DFT results

Task: estimate the PET-OMat-S (machine-learned potential) result for hexagonal HfCuSn (P63/mmc) (remark: without LO-TO splitting).
Answer: highest-frequency Γ mode without LO–TO splitting 204 cm-1

Q: What does MACE-MPA-0 (machine-learned potential) give for tetragonal Ti2MnIn (P4/mmm) (remark: doubtful: it relaxed to a cell whose proportions differ from the given one's by over 8%; without LO-TO splitting)?
A: The highest-frequency Γ mode without LO–TO splitting is 215 cm-1.

Task: estimate the GGA-PBEsol result for tetragonal Pd4SnSb (P4mm) (remark: without LO-TO splitting).
Answer: highest-frequency Γ mode without LO–TO splitting 206 cm-1

Task: estimate the LDA result for 1T-MnTe2 (remark: without LO-TO splitting).
Answer: highest-frequency Γ mode without LO–TO splitting 255 cm-1
As measured, MnTe2 (Pa-3) has a highest zone-centre phonon of 183 cm⁻¹ (single crystal, polarised Raman scattering).

Task: estimate the GGA-PBEsol result for Si2CO6 (C2) (remark: without LO-TO splitting).
Answer: highest-frequency Γ mode without LO–TO splitting 1166 cm-1

Q: What does GGA-PBEsol give for tetragonal TiPt2Al (P4/mmm) ((001) biaxial strain, ε = -3%) (remark: without LO-TO splitting)?
A: The highest-frequency Γ mode without LO–TO splitting is 360 cm-1.

Task: estimate the PET-MAD-S 1.6 (machine-learned potential) result for monoclinic Na2Te5 (C2/m) (remark: without LO-TO splitting).
Answer: highest-frequency Γ mode without LO–TO splitting 162 cm-1

Q: What does PET-OMat-S (machine-learned potential) give for monoclinic AuAgS4 (P2/c) (remark: without LO-TO splitting)?
A: The highest-frequency Γ mode without LO–TO splitting is 463 cm-1.

Q: What does GGA-PBEsol give for tetragonal NbNi2Si2 (I4/mmm) (remark: without LO-TO splitting)?
A: The highest-frequency Γ mode without LO–TO splitting is 553 cm-1.

Q: What does SevenNet-l3i5 (machine-learned potential) give for α-Ta2C (P-3m1) (remark: without LO-TO splitting)?
A: The highest-frequency Γ mode without LO–TO splitting is 686 cm-1.

Task: estimate the SevenNet-0 (machine-learned potential) result for tetragonal Ca5Au4Tl (P4/mmm) (remark: without LO-TO splitting).
Answer: highest-frequency Γ mode without LO–TO splitting 165 cm-1

Q: What does r²SCAN give for MgHg3SeTe3 (P3m1) (remark: without LO-TO splitting)?
A: The highest-frequency Γ mode without LO–TO splitting is 254 cm-1.

Task: estimate the GGA-PBEsol result for tetragonal PtNi2CuCo4 (P4mm) (remark: without LO-TO splitting).
Answer: highest-frequency Γ mode without LO–TO splitting 278 cm-1

Q: What does rev-vdW-DF2 give for orthorhombic CaBrCl (Cmmm) (remark: without LO-TO splitting)?
A: The highest-frequency Γ mode without LO–TO splitting is 236 cm-1.

Q: What does PET-OMat-S (machine-learned potential) give for monoclinic ordered Ga0.625Al0.375Sb0.75As0.25 (Cm) (remark: without LO-TO splitting)?
A: The highest-frequency Γ mode without LO–TO splitting is 325 cm-1.

Q: What does r2SCAN+D3(BJ) give for C4H3BrN2 (P21/c) (at 1 GPa) (remark: without LO-TO splitting)?
A: The highest-frequency Γ mode without LO–TO splitting is 3180 cm-1.